Q: What does GFN1-xTB (tight binding) give for boron nitride (BN) (Fmm2) (+1.5% (010) biaxial strain, out-of-plane dimension fixed) (remark: without LO-TO splitting)?
A: The top zone-centre optical mode is 1168 cm^-1.
As measured, unstrained BN (hexagonal, P63/mmc) has a highest zone-centre phonon of 1370 cm⁻¹ (Lorentz oscillator parameters from literature infrared data).

Task: estimate the MACE-MPA-0 (machine-learned potential) result for La3YN (Pm-3m) (remark: without LO-TO splitting).
Answer: top zone-centre optical mode 142 cm^-1

Q: What does DFT (PBE) give for MgZnO2 (P3m1) ([0001] axis strained uniaxially by -1.6%) (remark: without LO-TO splitting)?
A: The top zone-centre optical mode is 517 cm^-1.

Task: estimate the PET-OMat-S (machine-learned potential) result for TaNbC (P-3m1) (remark: without LO-TO splitting).
Answer: top zone-centre optical mode 626 cm^-1